Compound & Symmetry & Theory & Remark & Result & lab value \\
\hline
chalcopyrite CuGaTe$_2$ & - & r²SCAN & - & electronic dielectric constant 11.68; wavenumber of the lowest optical phonon at the Γ point 60 cm^-1; highest phonon frequency at Γ with the non-analytical term correction 215 cm^-1; polar coupling factor 1/ε(∞) − 1/ε(0) 0.0117 & electronic permittivity 8 (chalcopyrite, from refractive index squared) \\
monoclinic HfO2 & P21/c & HSE06 & - & electronic dielectric constant 4.26; wavenumber of the lowest optical phonon at the Γ point 112 cm^-1; highest phonon frequency at Γ with the non-analytical term correction 808 cm^-1 & HfO2 (phase not stated): electronic permittivity 4 (from refractive index squared) \\
stillwellite-type PbBPO$_5$ & - & r2SCANh & - & electronic dielectric constant 3.34; wavenumber of the lowest optical phonon at the Γ point -33 cm^-1; highest phonon frequency at Γ with the non-analytical term correction 1244 cm^-1 & - \\
W$_3$TeO$_{12}$ & P1, #1 & r2SCAN+U & - & electronic dielectric constant 5.23; lowest optical phonon frequency 66 cm^-1; highest phonon frequency at Γ with the non-analytical term correction 1061 cm^-1; maximum principal refractive index n$_{max}$ 2.30; maximum principal-axis Born charge Z* for W 9.23 e & - \\
Mg$_3$FeO$_4$ & C2/m, #12 & HSE06, on the structure from r2SCAN+U & - & electronic dielectric constant 3.37 & - \\
chalcopyrite CuAlTe$_2$ & - & r²SCAN & - & electronic dielectric constant 8.58 & - \\
Ni$_2$FeSbO$_6$ & R3, #146 & HSE06, on the structure from r2SCAN+U & - & electronic dielectric constant 4.70 & - \\
Ca$_2$GeO$_4$ & Cmc2$_1$, #36 & r2SCAN0 & - & electronic dielectric constant 3.41; wavenumber of the lowest optical phonon at the Γ point 43 cm^-1; highest phonon frequency at Γ with the non-analytical term correction 794 cm^-1 & - \\
tetragonal DyNbO$_4$ & - & r²SCAN & - & electronic dielectric constant 4.45; wavenumber of the lowest optical phonon at the Γ point 106 cm^-1; highest phonon frequency at Γ with the non-analytical term correction 830 cm^-1; average frequency ω$_{avg}$ of the polar lattice vibrations 178 cm^-1 & - \\
K$_2$B$_4$O$_7$ & P-1, #2 & PBE0 & - & electronic dielectric constant 2.31; wavenumber of the lowest optical phonon at the Γ point 51 cm^-1; highest phonon frequency at Γ with the non-analytical term correction 1472 cm^-1 & - \\
polar orthorhombic ZrO$_2$ & - & r²SCAN & - & electronic dielectric constant 5.04; wavenumber of the lowest optical phonon at the Γ point 121 cm^-1; highest phonon frequency at Γ with the non-analytical term correction 792 cm^-1; average frequency ω$_{avg}$ of the polar lattice vibrations 219 cm^-1 & ZrO2 (phase not stated): electronic permittivity 4.8 (refractive index squared) \\
CuAlSeS & I2$_1$2$_1$2$_1$, #24 & B3LYP & - & electronic dielectric constant 5.70; wavenumber of the lowest optical phonon at the Γ point 70 cm^-1; highest phonon frequency at Γ with the non-analytical term correction 445 cm^-1 & - \\
SiS$_2$ & P2$_1$/c, #14 & r²SCAN & - & electronic dielectric constant 4.36 & - \\
CaNb$_3$O$_6$ & Immm, #71 & PBEsol+U & relaxed again into space group Imm2 & electronic dielectric constant 11.46; lowest optical phonon frequency 116 cm^-1 & - \\
2H-CuAlO2 & P63/mmc & r2SCANh & - & electronic dielectric constant 4.83; wavenumber of the lowest optical phonon at the Γ point 74 cm^-1; highest phonon frequency at Γ with the non-analytical term correction 897 cm^-1 & CuAlO2 (R-3m): electronic permittivity 3.6 (single crystal, along c, refractive index from interference fringes) \\
Ba(ClO$_3$)$_2$ & Fdd2, #43 & r2SCANh & - & electronic dielectric constant 2.46; wavenumber of the lowest optical phonon at the Γ point 47 cm^-1; highest phonon frequency at Γ with the non-analytical term correction 1108 cm^-1 & - \\
Zn2ScSbO6 & R3 & r2SCANh & - & electronic dielectric constant 4.00; wavenumber of the lowest optical phonon at the Γ point 105 cm^-1; highest phonon frequency at Γ with the non-analytical term correction 750 cm^-1 & - \\
Al$_2$SiSe & I-42d, #122 & r2SCANh & - & electronic dielectric constant 8.52; wavenumber of the lowest optical phonon at the Γ point 104 cm^-1; highest phonon frequency at Γ with the non-analytical term correction 501 cm^-1 & - \\
TmCuSe$_2$ & P3m1, #156 & r2SCANh & - & electronic dielectric constant 7.64; wavenumber of the lowest optical phonon at the Γ point 74 cm^-1; highest phonon frequency at Γ with the non-analytical term correction 231 cm^-1 & - \\
Sr4V4O11 & C2/m & HSE06, on the structure from r2SCAN & - & electronic dielectric constant 4.59 & - \\
fergusonite LaNbO$_4$ & - & HSEsol & - & electronic dielectric constant 4.28; wavenumber of the lowest optical phonon at the Γ point 116 cm^-1; highest phonon frequency at Γ with the non-analytical term correction 849 cm^-1 & - \\
Mg$_5$Te$_4$S & I-4m2, #119 & r²SCAN & - & electronic dielectric constant 4.83 & - \\
Bi$_2$NiMnO$_6$ & C2/c, #15 & PBEsol+U, on the structure from r2SCAN+U & - & electronic dielectric constant 8.65 & - \\
CaGe$_2$O$_5$ & Pbam, #55 & r2SCANh & - & electronic dielectric constant 3.50; wavenumber of the lowest optical phonon at the Γ point 125 cm^-1; highest phonon frequency at Γ with the non-analytical term correction 811 cm^-1 & - \\
LaAsO$_4$ & I4$_1$/a, #88 & r2SCANh & - & electronic dielectric constant 3.57; wavenumber of the lowest optical phonon at the Γ point 114 cm^-1; highest phonon frequency at Γ with the non-analytical term correction 902 cm^-1 & - \\
ZnBe2S3 & Fdd2 & r²SCAN & - & electronic dielectric constant 5.14; wavenumber of the lowest optical phonon at the Γ point 88 cm^-1; highest phonon frequency at Γ with the non-analytical term correction 620 cm^-1; average frequency ω$_{avg}$ of the polar lattice vibrations 306 cm^-1 & - \\
2H-AgAlO$_2$ & - & r2SCAN0 & - & electronic dielectric constant 4.57; wavenumber of the lowest optical phonon at the Γ point 42 cm^-1; highest phonon frequency at Γ with the non-analytical term correction 860 cm^-1 & - \\
ilmenite-type MgSnO$_3$ & R-3, #148 & r²SCAN & - & electronic dielectric constant 3.57; lowest optical phonon frequency 160 cm^-1; highest phonon frequency at Γ with the non-analytical term correction 693 cm^-1 & - \\
BiTiNbO$_6$ & Pna2$_1$, #33 & HSE06 & - & electronic dielectric constant 5.80; wavenumber of the lowest optical phonon at the Γ point 17 cm^-1; highest phonon frequency at Γ with the non-analytical term correction 890 cm^-1 & - \\
Ca$_2$HfO$_4$ & Pbam, #55 & r2SCAN0 & - & electronic dielectric constant 3.39; wavenumber of the lowest optical phonon at the Γ point 82 cm^-1; highest phonon frequency at Γ with the non-analytical term correction 687 cm^-1 & - \\
cubic BAs & - & r²SCAN & - & electronic dielectric constant 9.32; wavenumber of the lowest optical phonon at the Γ point 698 cm^-1; highest phonon frequency at Γ with the non-analytical term correction 700 cm^-1 & - \\
Zn$_2$HfO$_4$ & C2/m, #12 & HSE06 & - & electronic dielectric constant 3.59; wavenumber of the lowest optical phonon at the Γ point 83 cm^-1; highest phonon frequency at Γ with the non-analytical term correction 740 cm^-1 & - \\